DFT results

We ran MACE-MPA-0 (machine-learned potential) on titania (P6_222) and found that its ΔHf is -3.17 eV atom⁻¹. Experiment gives TiO2 (P42/mnm) a formation enthalpy of -943.9 kJ/mol, or -3.261 eV/atom (298 K, CODATA review of thermochemical data). When GaFe3O6 (R3) is calculated with GGA-PBE (remark: doubtful), the electron effective mass m* is 3.02 m_e.